{"compound": "La2HfN2Se2", "space_group": "P-6m2", "method": "MACE-MPA-0 (machine-learned potential)", "remark": "without LO-TO splitting", "highest zone-center phonon [cm⁻¹]": 402}
{"compound": "CsCl-type MgLa", "system": "(001) in-plane biaxial strain of -3%, no out-of-plane cell relaxation", "method": "PET-OMAD-S (machine-learned potential)", "remark": "without LO-TO splitting", "highest zone-center phonon [cm⁻¹]": 210}
{"compound": "t-Se", "expt.": "highest zone-centre phonon = 237 cm⁻¹ (trigonal, A1 mode, Raman scattering)", "method": "MACE-MPA-0+D3(BJ) (machine-learned potential)", "remark": "doubtful: it relaxed to a cell whose proportions differ from the given one's by over 8%; without LO-TO splitting", "highest zone-center phonon [cm⁻¹]": 206}
{"compound": "CsSr2AsCl2", "space_group": "P-6m2", "method": "PBEsol", "remark": "without LO-TO splitting", "highest zone-center phonon [cm⁻¹]": 184}
{"compound": "HfZr2C2N", "space_group": "P3m1", "method": "PET-OMAD-S (machine-learned potential)", "remark": "without LO-TO splitting", "highest zone-center phonon [cm⁻¹]": 643}
{"compound": "Zn5Sn7", "space_group": "I4mm, tetragonal", "method": "PET-MAD-S 1.6 (machine-learned potential)", "remark": "without LO-TO splitting", "highest zone-center phonon [cm⁻¹]": 182}
{"compound": "Cu2O", "space_group": "Pn-3m", "system": "-1.2% biaxial strain in the (001) plane", "expt.": "unstrained Cu2O (cuprite, Pn-3m): highest zone-centre phonon = 605 cm⁻¹ (single crystal, infrared reflectance with Kramers-Kronig transformation)", "method": "AM05", "remark": "without LO-TO splitting", "highest zone-center phonon [cm⁻¹]": 666}
{"compound": "alpha-Tl", "system": "(0001) in-plane biaxial strain of +1%, no out-of-plane cell relaxation", "method": "PET-OMAD-S (machine-learned potential)", "remark": "without LO-TO splitting", "highest zone-center phonon [cm⁻¹]": 77}